DFT results

CaAlSiH [P3m1, no. 156] by r2SCAN meta-GGA → E_f -0.47 eV atom⁻¹
CoAl3O6 [R3] by r2SCAN meta-GGA → E_f -2.79 eV atom⁻¹
NaPd3Hg5 [P6/mmm, no. 191], (0001) surface by r2SCAN meta-GGA → WF 3.79 eV
dicalcium plumbide [Pnma, no. 62], temperature: 600 by r2SCAN meta-GGA → κ_ph ∥ c (600 K, BTE, r2SCAN) 0.63 W m⁻¹ K⁻¹
Hf3C2O [P-3m1] by r2SCAN meta-GGA → volume per atom 12.4 Å3/atom
BaBi6O [R-3m, no. 166] by r2SCAN meta-GGA (remark: with spin-orbit coupling) → signed distance to the hull of all other phases (positive above) 53 meV per atom
cuprous selenide [P4_32_12, no. 96], (102) surface by r2SCAN+rVV10 → surface energy γ 0.41 J/m^2
CuScO3 [R3c, no. 161] by r2SCAN+U → volume per atom 10.4 Å3/atom
GaAlSe2Br2 [Pm, no. 6], gap: G0W0, wavelength: 193, period: 100, width: 30, height: 150 by Meep, on r2SCAN with the gap of G0W0 from r2SCAN → ER of the wire-grid polarizer (WGP) at 193 nm 22.9 dB, wire-grid polarizer transmittance at 193 nm 26 %
Ba4Pt3Si16P4 [P-43n, no. 218] by r2SCAN+rVV10, without spin-orbit coupling, averaged at 300 K, over all directions → average hole effective mass 0.91 mₑ
Ba3Ta2O5N2 [Cmc21] by r2SCANh, of the electrons alone, at long wavelengths → birefringence 0.277, refr. index 2.274
ReOsGaAl2Si [C2, no. 5] by HSEsol → high-frequency dielectric constant 17.68, lowest optical phonon frequency at Γ 130 cm-1, maximum zone-center phonon frequency with LO-TO splitting 466 cm-1
LiGa2Al [P4/mmm, no. 123], (101) surface by r2SCAN meta-GGA → WF 4.00 eV
Zr8C3O2 [C2/m, no. 12] by r2SCAN meta-GGA → net spin moment 0.00 Bohr magnetons per atom
Mo3S3Br [R-3, no. 148] by optB86b-vdW → volume per atom 19.4 Å3/atom; vs experimental value: volume = 19.46 Å³/atom (diffraction)
BeCrO4 [I-4] by r2SCAN+U → static dielectric constant 5.7